Computed values

optB88-vdW gives NiCu<sub>2</sub> [I4/mmm, no. 139] a cell volume per atom of 11.5 Å³ per atom.
MACE-MPA-0 (machine-learned potential) gives ScPtPdIn [F-43m, no. 216] a cell volume per atom of 17.9 Å³ per atom.
r²SCAN+SOC gives In<sub>4</sub>GaP<sub>4</sub>Sb [Imm2, no. 44] (at 4.5 GPa) a cell volume per atom of 24.7 Å³ per atom.
SevenNet-0 (machine-learned potential) predicts that Ti<sub>2</sub>VCu [P4<sub>2</sub>/mmc, no. 131] has a cell volume per atom of 14.6 Å³ per atom.
PBEsol gives dizirconium silicide [I4/mcm, no. 140] a cell volume per atom of 18.9 Å³ per atom. In experiments on Zr2Si (I4/mcm), the volume is 19.29 Å³/atom (diffraction).
LDA gives SiSn [P6<sub>3</sub>mc, no. 186] a cell volume per atom of 25.9 Å³ per atom.
r²SCAN+D3(BJ)-ATM predicts that KLiNb<sub>2</sub>O<sub>6</sub> [R3m, no. 160] has a cell volume per atom of 12.7 Å³ per atom.
PET-MAD-S 1.6+D3(BJ) (machine-learned potential) gives Mg3V2O8 [Cmce] (+0.5% biaxial strain in the (001) plane) a cell volume per atom of 11.0 Å³ per atom.
WC predicts that LaAgGa6 [P4/mmm] has a cell volume per atom of 19.5 Å³ per atom.
PBEsol gives Fe<sub>3</sub>Cd [Cmmm, no. 65] (remark: doubtful: a reported test of magnetic order or of stability may not show what is said of it) a cell volume per atom of 13.2 Å³ per atom.
AM05 gives hexagonal tungsten monocarbide [P-6m2, no. 187] a cell volume per atom of 10.2 Å³ per atom. Experimentally, it has a volume of 10.38 Å³/atom (300 K, diffraction).
r2SCAN predicts that GaAlBN3 [Imm2] has a cell volume per atom of 9.1 Å³ per atom.
r2SCAN predicts that cubic gallium(III) arsenide has a cell volume per atom of 22.7 Å³ per atom. In the lab, it shows a volume of 22.59 Å³/atom (diffraction).
MACE-MPA-0 (machine-learned potential) predicts that powellite (calcium molybdenum oxide) (+1% uniaxial strain along [001]) has a cell volume per atom of 13.9 Å³ per atom. When unstrained CaMoO4 (I41/a) is measured, the volume is 12.99 Å³/atom (298 K, diffraction).
N12 predicts that La<sub>2</sub>CuSi [Amm2, no. 38] has a cell volume per atom of 24.3 Å³ per atom.
HSE06 predicts that Cd<sub>3</sub>HgSn<sub>4</sub>S<sub>4</sub> [Cm, no. 8] (+2% uniaxial strain along [001]) has a cell volume per atom of 26.1 Å³ per atom.
SevenNet-0 (machine-learned potential) predicts that MgLaNi<sub>2</sub>As<sub>2</sub> [P-3m1, no. 164] has a cell volume per atom of 17.9 Å³ per atom.
PBEsol gives HfNiCuAl [Imm2] a cell volume per atom of 14.0 Å³ per atom.
MACE-MPA-0 (machine-learned potential) predicts that PbGeTe<sub>4</sub> [I422, no. 97] (-0.5% biaxial strain in the (001) plane) has a cell volume per atom of 31.1 Å³ per atom.
rMS-RPBEl predicts that barium aluminum niobate [Fm-3m, no. 225] (+2.4% uniaxial strain along [111]) has a cell volume per atom of 13.1 Å³ per atom.
r2SCAN predicts that RuPt [Pmma, no. 51] has a cell volume per atom of 14.4 Å³ per atom.
r2SCAN predicts that CoRh2In [Fm-3m] has a cell volume per atom of 14.7 Å³ per atom.
PET-MAD-S 1.6 (machine-learned potential) predicts that ScZn2Ge [P4/mmm] has a cell volume per atom of 16.4 Å³ per atom.
r²SCAN+rVV10 predicts that IrCoGeSi [Pmn2<sub>1</sub>, no. 31] has a cell volume per atom of 13.4 Å³ per atom.
PBEsol gives CdAl<sub>2</sub>Te<sub>4</sub> [P-42m, no. 111] a cell volume per atom of 31.7 Å³ per atom.
rSCAN predicts that TiTaWPt [F-43m, no. 216] has a cell volume per atom of 16.1 Å³ per atom.
BEEF-vdW predicts that Ga<sub>2</sub>PSb [R3m, no. 160] has a cell volume per atom of 25.6 Å³ per atom.
PBEsol predicts that NaLiO [Cmmm, no. 65] has a cell volume per atom of 12.6 Å³ per atom.
MACE-MPA-0 (machine-learned potential) predicts that InAl<sub>3</sub>As<sub>4</sub> [P-43m, no. 215] has a cell volume per atom of 24.8 Å³ per atom.
PBEsol gives Cs<sub>2</sub>ScInBr<sub>6</sub> [R-3, no. 148] a cell volume per atom of 36.5 Å³ per atom.
LAK gives NiAu<sub>7</sub> [Fm-3m, no. 225] a cell volume per atom of 18.2 Å³ per atom.
r2SCAN gives Rh2CdHg3 [Cmmm] (+1.5% uniaxial strain along [010]) a cell volume per atom of 18.1 Å³ per atom.